Computed values

DFT-HSE06 gives In$_2$Al$_5$Sb$_4$As$_3$ (R3m, rhombohedral) a computed band gap of 1.0 eV.
DFT (LDA) predicts that GeBi$_2$Te$_4$ (R$\bar{3}$m, rhombohedral) has a volume of 31 Å³/atom. As measured, it has a volume of 29.61 Å³/atom (diffraction).
PET-OMAD-S (machine-learned potential) predicts that palladium arsenide (PdAs$_2$) (Pa$\bar{3}$, cubic) has a bulk modulus of 119 GPa.
BLYP gives K$_2$GeSeTe (P2$_1$/m, monoclinic) a mean electron effective mass of 0.33 m_e.
PET-OMat-S (machine-learned potential) gives V4Al3 (I4/mmm) a formation energy of -0.2 eV/atom.
SCAN predicts that intermetallic TiCuAl$_2$ (P4/mmm, tetragonal) has a density of states within about 0.2 eV of the Fermi level of 0.461 states/eV per atom and a mean Fermi velocity of 4.724 10⁵ m/s.
DFT-PBEsol predicts that NaBaAgVSe$_4$ (I$\bar{4}$, tetragonal) has a density of states within about 0.2 eV of the Fermi level of 0.437 states/eV per atom, a spin polarisation near the Fermi level of 99.92 % and a largest spin moment on one atom of 0.999 μB.
DFT-PBEsol predicts that chalcopyrite ZnSnP$_2$ (I$\bar{4}$2d, tetragonal) (+1.6% strain along [001], no Poisson relaxation) (remark: without LO-TO splitting) has a highest zone-center phonon frequency of 342 cm-1.
DFT-PBEsol gives Be$_2$SnGeAs$_4$ (I$\bar{4}$, tetragonal) (+2% (001) biaxial strain, out-of-plane dimension fixed) an energy relative to the unstrained cell of 8.179 meV/atom and a mean in-plane stress, positive in tension of 3.027 GPa.
PET-OMat-S (machine-learned potential) gives Sr2AuN (R-3m) a bulk modulus of 41 GPa.
PET-OMat-S (machine-learned potential) predicts that intermetallic TiRhPdCu (Pmmm, orthorhombic) (remark: without LO-TO splitting) has a highest zone-center phonon frequency of 230 cm-1.
DFT-r2SCAN gives intermetallic Ba$_2$AuCuAl$_6$ (R$\bar{3}$m, rhombohedral) a density of 4.943 g/cm³, a mean distance to the nearest neighbour of 2.756 Å, a lattice constant a of 6.676 Å, a lattice constant c of 18.20 Å and a mean distance from the Au site to its 6 nearest neighbours of 2.537 Å.
DFT-r2SCAN gives CuAgZnGeS4 (I-4) a computed smallest direct gap of 0.727 eV.
PET-OMat-S (machine-learned potential) gives InGa2BAs4 (Cm) a formation energy of -0.1 eV/atom.
PET-OMAD-S (machine-learned potential) predicts that Ga2AsSb (R-3m) has a formation energy of 0.0 eV/atom.
DFT-HSE06 predicts that BaZn$_2$GeGa (I4mm, tetragonal) has a lowest optical phonon at the zone centre (negative if imaginary) of 69.98 cm⁻¹.
PET-OMAD-S+D3(BJ) (machine-learned potential) predicts that Ga4AlAs3Sb2 (R3m) has a lowest optical phonon at the zone centre (negative if imaginary) of 32.89 cm⁻¹.
PET-OMAD-S (machine-learned potential) predicts that titanium molybdenum nitride (TiMoN) (Pmn2$_1$, orthorhombic) has a lowest optical phonon at the zone centre (negative if imaginary) of 157.8 cm⁻¹.
DFT-r2SCAN gives Heusler ZrRu$_2$Sn (biaxially strained by -1% in the (001) plane) a lowest optical phonon at the zone centre (negative if imaginary) of 186.6 cm⁻¹.
PET-OMat-S+D3(BJ) (machine-learned potential) gives AgHS (Aem2, orthorhombic) (+1.5% (100) biaxial strain, out-of-plane dimension fixed) a lowest optical phonon at the zone centre (negative if imaginary) of 42.76 cm⁻¹.
DFT-r2SCAN gives Sr$_2$CuO$_2$Se (P4/mmm, tetragonal) a density of states within about 0.4 eV of the Fermi level of 0.239 states/eV per atom and a highest zone-centre vibration of the computed cell of 535.4 cm⁻¹.
DFT-HSE06 predicts that Ca2In2O5 (I-42m) has a computed band gap of 2.8 eV.
DFT-PBEsol gives lead scandium niobium oxide (Pb$_2$ScNbO$_6$) (P4/mmm, tetragonal) a volume of 13 Å³/atom.
MACE-MPA-0+D3(BJ) (machine-learned potential) predicts that CN (Pnnm, orthorhombic) (+0.5% uniaxial deformation along [010]) has an energy relative to the unstrained cell of 0.170 meV/atom and a uniaxial stress, positive in tension of 1.771 GPa.